## Cs2AlGaC4O12 (P-1), +1% uniaxial strain along [100]
r²SCAN results
photon energy at which the absorption coefficient reaches 10 μm⁻¹: 5.887 eV
R(589 nm): 6.396 %
real refractive index (589 nm): 1.677
optical constant k at λ = 589 nm: 0.000
real refractive index (193 nm): 1.990
optical constant k at λ = 193 nm: 0.284

## HgCd2MgS4 (I-42m, #121), [100] axis strained by +1.6%, remaining dimensions unchanged
revTPSS results
photon energy at which the absorption coefficient reaches 10 μm⁻¹: 2.708 eV
R(589 nm): 21.03 %
real refractive index (589 nm): 2.664
optical constant k at λ = 589 nm: 0.264
real refractive index (193 nm): 2.116
optical constant k at λ = 193 nm: 1.579

## BiPO4 (bismuth phosphate) (I4_1/amd, #141)
LC-ωPBE results
photon energy at which the absorption coefficient reaches 10 μm⁻¹: 11.28 eV
R(589 nm): 6.318 %
real refractive index (589 nm): 1.671
optical constant k at λ = 589 nm: 0.000
real refractive index (193 nm): 1.770
optical constant k at λ = 193 nm: 0.000

## PdK2Se2 (Cmc2_1, #36)
HSE06 results
photon energy at which the absorption coefficient reaches 10 μm⁻¹: 2.708 eV
real refractive index (589 nm): 2.686
real refractive index (193 nm): 1.485
optical constant k at λ = 193 nm: 1.231

## CsCuC2 (P4/mmm), on the lattice of RbCuC2
PBEsol results
photon energy at which the absorption coefficient reaches 10 μm⁻¹: 2.255 eV
R(589 nm): 17.21 %
real refractive index (589 nm): 2.332
optical constant k at λ = 589 nm: 0.406
real refractive index (193 nm): 1.784
optical constant k at λ = 193 nm: 0.323

## HfK2HF5 (Amm2, #38), 4 GPa
r²SCAN results
photon energy at which the absorption coefficient reaches 10 μm⁻¹: 6.038 eV
R(589 nm): 5.758 %
real refractive index (589 nm): 1.631
optical constant k at λ = 589 nm: 0.000
real refractive index (193 nm): 2.044
optical constant k at λ = 193 nm: 0.644

## SO2 (sulfur dioxide) (P4_2/mbc, #135)
HSE06+D3(BJ) results
photon energy at which the absorption coefficient reaches 10 μm⁻¹: 6.233 eV
R(589 nm): 8.266 %
real refractive index (589 nm): 1.807
optical constant k at λ = 589 nm: 0.000
real refractive index (193 nm): 2.531
optical constant k at λ = 193 nm: 0.294
experiment: SO2 (Aea2): refractive index 1.48 (film, at 670 nm, 85 K, two-angle laser interferometry)

## Sr4GeSeBr2 (P2/m, #10), keeping the Sr4GeSeI2 lattice
PBE0 results
photon energy at which the absorption coefficient reaches 10 μm⁻¹: 2.128 eV
R(589 nm): 22.06 %
real refractive index (589 nm): 2.682
optical constant k at λ = 589 nm: 0.456
real refractive index (193 nm): 1.709
optical constant k at λ = 193 nm: 1.095

## ZnCuAgSiSe4 (I-4, #82)
PBEsol results
photon energy at which the absorption coefficient reaches 10 μm⁻¹: 1.667 eV
R(589 nm): 28.69 %
real refractive index (589 nm): 3.158
optical constant k at λ = 589 nm: 0.653
real refractive index (193 nm): 2.069
optical constant k at λ = 193 nm: 2.112

## B20 RuGe (P213), +1.5% uniaxial strain along [001], other dimensions held
PBEsol results
photon energy at which the absorption coefficient reaches 10 μm⁻¹: 0.320 eV
R(589 nm): 52.95 %
real refractive index (589 nm): 4.269
optical constant k at λ = 589 nm: 2.920
real refractive index (193 nm): 2.196
optical constant k at λ = 193 nm: 2.922

## InSbSeTe2 (R3m), at 2 GPa
r2SCAN+D3(BJ) results
photon energy at which the absorption coefficient reaches 10 μm⁻¹: 1.283 eV
R(589 nm): 49.28 %
real refractive index (589 nm): 4.196
optical constant k at λ = 589 nm: 2.468
real refractive index (193 nm): 1.209
optical constant k at λ = 193 nm: 1.675

## chalcopyrite magnesium silicon arsenide, biaxially strained by -1.5% in the (100) plane
PBEsol results
photon energy at which the absorption coefficient reaches 10 μm⁻¹: 2.167 eV
R(589 nm): 39.90 %
real refractive index (589 nm): 4.407
optical constant k at λ = 589 nm: 0.306
real refractive index (193 nm): 1.290
optical constant k at λ = 193 nm: 2.523